First-principles data

GeSi₅N₈ in Pm, monoclinic, +0.75% (001) biaxial strain by GFN1-xTB (tight binding) → CBM effective mass 0.92 m_0
Cu3BrI2 in Cm, Cm order by PET-MAD-S 1.6 (machine-learned potential) → E_form -0.3 eV per atom
RbAgF₃ in Pm3̄m, cubic, +1% axial strain in the [111] direction by LDA → lowest zone-center optical phonon frequency (negative if imaginary) 70.69 cm⁻¹
FeSe in Cmme, +3% uniaxial strain along [010] by rev-vdW-DF2 → a-axis lattice constant 5.105 Å, cell parameter along the b axis 5.335 Å, cell length c 5.479 Å, crystallographic density Dx 6.001 g/cm3, average distance from each atom to its closest neighbor 2.336 Å, shortest Fe–X distance (X in the first shell) 2.336 Å [lab value: FeSe (Cmme): a = 5.309, b = 5.331, c = 5.487 Å (50 K, neutron powder diffraction, on the paper's own axes); unstrained FeSe (P4/nmm): density 6.7 g/cm³ (300 K)]